Simulation summary

Ti2HfCN2 in Imm2
functional: BLYP
remark: doubtful: it includes the strain energy of another functional's geometry
formation energy per atom: -1.60 eV/atom

Hf2Ti3CN4 in No. 166
functional: MACE-MPA-0 (machine-learned potential)
formation energy per atom: -1.63 eV/atom

BaSi2 in No. 141
functional: PET-MAD-S 1.6 (machine-learned potential)
formation energy per atom: -0.40 eV/atom
measured: BaSi2 (Pnma): formation enthalpy -140 kJ/mol, or -0.484 eV/atom (powder, Knudsen effusion vapour pressures)

In2Ga3AlAs6 in Cm
functional: PBE+D3(BJ)
formation energy per atom: -0.26 eV/atom

BiSbSe3 in No. 160, sheet, 1 layer
functional: PBE+D3(BJ)
formation energy per atom: -0.26 eV/atom

Ta2Sn4S10TeSe, sheet
functional: PBEsol
formation energy per atom: -0.57 eV/atom

Lu2Pd2Pb in P4/mbm
functional: PBEsol
formation energy per atom: -0.82 eV/atom

rhombohedral K2Sn2O3
functional: PBE
formation energy per atom: -1.45 eV/atom

T2-phase NaNbO3
functional: optB88-vdW
remark: doubtful: it includes the strain energy of another functional's geometry
formation energy per atom: -2.67 eV/atom
measured: NaNbO3 (orthorhombic perovskite, Pbcm): formation enthalpy -1299 kJ/mol (powder, 298 K, oxide melt solution calorimetry with thermochemical cycle)

WMoSe2Te2 in No. 31
functional: LDA
remark: doubtful: it includes the strain energy of another functional's geometry
formation energy per atom: -0.37 eV/atom

AlGaZnO4 in No. 74
functional: PBEsol
formation energy per atom: -2.27 eV/atom

BiSbSeTe2 in No. 160, sheet, 1 layer
functional: RPBE+D3
formation energy per atom: -0.16 eV/atom

W2Mo2STe7 in Pm
functional: PBE+rVV10L
remark: doubtful: it includes the strain energy of another functional's geometry
formation energy per atom: -0.23 eV/atom

NbCrC in No. 129
functional: PBEsol
formation energy per atom: -0.42 eV/atom

Ta3Co3Ge2Si in No. 189
functional: SevenNet-l3i5 (machine-learned potential)
formation energy per atom: -0.46 eV/atom

In2GaAsP2 in No. 9
functional: PBE
remark: doubtful: it includes the strain energy of another functional's geometry
formation energy per atom: -0.27 eV/atom